DFT results

rhombohedral Pb3Zn4S3Te4 (R3m, no. 160) by BEEF-vdW -> density of states N(E) averaged over approximately E_F ± 0.4 eV 0.162 states/eV per atom
Zr2TiWS8 (P-3m1) by HSE06+D3(BJ) -> density of states N(E) averaged over approximately E_F ± 0.4 eV 0.178 states/eV per atom
orthorhombic BaCaHg2Bi4 (Imma, no. 74) by GGA-PBEsol (remark: doubtful) -> density of states N(E) averaged over approximately E_F ± 0.4 eV 0.458 states/eV per atom
Cu10AlIn (P-62m), -2% biaxial strain in the (0001) plane by GGA-PBEsol -> density of states N(E) averaged over approximately E_F ± 0.4 eV 0.278 states/eV per atom, total energy per atom referenced to zero strain 10.00 meV per atom, mean biaxial stress (tension positive) -6.820 GPa
monoclinic Ge5Se7 (C2/m, no. 12), uniaxial [100] strain of +1% by DFT-LDA (remark: doubtful) -> density of states N(E) averaged over approximately E_F ± 0.4 eV 0.326 states/eV per atom
tetragonal Na2Fe2OSe2 (I4/mmm, no. 139), +−+− spin arrangement by GGA-PBEsol -> density of states N(E) averaged over approximately E_F ± 0.4 eV 0.585 states/eV per atom, largest on-site spin moment 3.236 Bohr magnetons, total energy with respect to the ferromagnetically initialised state -14.42 meV per Fe atom; vs experimental value: Na2Fe2OSe2 (I4/mmm): ordered moment 3 μB (powder, for Fe, 57Fe Mössbauer hyperfine field extrapolated to 0 K)
HfZr2Mn3 (P-3m1), spins ferromagnetic by GGA-PBEsol (remark: doubtful: the average over energy may be far from the value at the Fermi level itself, and can even change the other way) -> density of states N(E) averaged over approximately E_F ± 0.4 eV 1.260 states/eV per atom
hexagonal Ti3ZnN2 (P6_3/mmc, no. 194) by OFR2 -> density of states N(E) averaged over approximately E_F ± 0.4 eV 0.509 states/eV per atom